Mo (molybdenum)
functional: PBE
volume: 15.8 Å³/atom
experimental value: volume = 15.58 Å³/atom (diffraction)

CoCuAl (space group P3m1)
functional: PBEsol
net moment: 0.33 μB/atom

hexagonal tungsten mononitride (space group P-6m2)
functional: CHGNet 0.3.0 (machine-learned potential)
shear modulus (Hill average): 72.18 GPa
Young's modulus (Hill average): 202.2 GPa
elastic constant C11: 408.7 GPa
elastic constant C12: 265.2 GPa
elastic constant C13: 310.2 GPa
elastic constant C33: 521.3 GPa
experimental value: WN (phase not stated): Young's modulus = 390 GPa (single crystal)

CaCoNbO5 (space group C2/c)
functional: r2SCAN
largest spin moment on one atom: 2.950 μB

MnW (space group Cmmm), +3.38% shear deformation between [100] and [001]
functional: PBE
net moment: 0.66 μB/atom

WSe2 (tungsten(IV) selenide), ultrathin sheet
functional: HSE03
electron affinity: 3.37 eV

Al2BGaN4 (space group Pmm2)
functional: HSE06@PBE
calculated smallest direct gap: 3.412 eV

Al2CuIrRu2 (space group P4/mmm)
functional: SevenNet-0 (machine-learned potential)
shear modulus (Hill average): 48.57 GPa
Young's modulus (Hill average): 135.1 GPa
elastic constant C11: 246.0 GPa
elastic constant C12: 184.6 GPa
elastic constant C13: 190.8 GPa
elastic constant C33: 228.9 GPa

ordered CdSe0.5Te0.5 (space group P-4m2)
functional: SCAN
remark: doubtful: it includes the strain energy of another functional's geometry
energy relative to the R-3m structure: -145.4 meV/atom

TiO2 (titanium(IV) oxide) (space group P6_222)
functional: PBEsol
static permittivity: 8.1
experimental value: TiO2 (phase not stated): static permittivity = 85 (ceramic, 298 K)

AsCeO (space group P4/nmm)
functional: PBE
spin polarisation near the Fermi level: 74.02 %
largest spin moment on one atom: 0.615 μB

TiMoCo (space group Ima2)
functional: PBEsol
lattice constant a: 4.797 Å
lattice constant b: 5.843 Å
lattice constant c: 5.874 Å
density: 8.180 g/cm³
mean distance to the nearest neighbour: 2.470 Å

NbOS (space group Cmmm)
functional: PBE
longest distance from O to its first shell of neighbours: 2.112 Å

BaVS3 (space group P63/mmc)
functional: PET-OMat-S (machine-learned potential)
volume: 22.4 Å³/atom
experimental value: volume = 22.06 Å³/atom (diffraction)

YSc4GaN6 (space group C2), on the lattice of YSc4InN6
functional: HSE06
calculated band gap: 1.63 eV

α-quartz germanium oxide, (10-10) biaxial strain, ε∥ = +2%, ε⊥ = 0
functional: HSE06@PBE
calculated band gap: 4.95 eV
experimental value: unstrained GeO2 (hexagonal, quartz type, P3121): band gap = 6.6 eV

monoclinic GaInO3, under biaxial strain of -1.5% in the (001) plane
functional: PBEsol
mean electron mass: 0.21 m_e

ordered CsBa1.5Sr1.5 (space group R3m), under uniaxial strain of +1% in the [0001] direction
functional: PBE
lattice constant a: 7.229 Å
lattice constant c: 35.84 Å
density: 2.889 g/cm³
mean distance to the nearest neighbour: 4.420 Å
shortest distance from Cs to its first shell of neighbours: 4.419 Å
longest distance from Cs to its first shell of neighbours: 4.519 Å

MoSe2 (molybdenum(IV) selenide), ultrathin sheet
functional: WC
mean in-plane Young's modulus of the sheet: 112.5 N/m

BaSrTi2O6 (space group P4/mmm), -0.5% uniaxial strain along [001]
functional: r²SCAN+D3(BJ)
remark: doubtful
hole mass (harmonic mean over directions): 1.183 m_e

FeCoSi4 (space group R-3m), at 10 GPa
functional: PBEsol
lattice constant a: 3.720 Å
lattice constant c: 18.21 Å
density: 5.184 g/cm³
mean distance to the nearest neighbour: 2.276 Å
shortest distance from Si to its first shell of neighbours: 2.276 Å
longest distance from Si to its first shell of neighbours: 2.282 Å

BiSe (bismuth monoselenide) (space group P2_1/c)
functional: vdW-DF-C09
volume: 30.2 Å³/atom
experimental value: BiSe (Fm-3m): volume = 26.87 Å³/atom (diffraction)

MoS4Sn (space group P-6m2), under biaxial strain of -1% in the (0001) plane
functional: PBE+D3(BJ)
volume: 19.1 Å³/atom

LiSrGaP2 (space group I-4m2), +1% uniaxial strain along [110]
functional: PBEsol
volume: 19.3 Å³/atom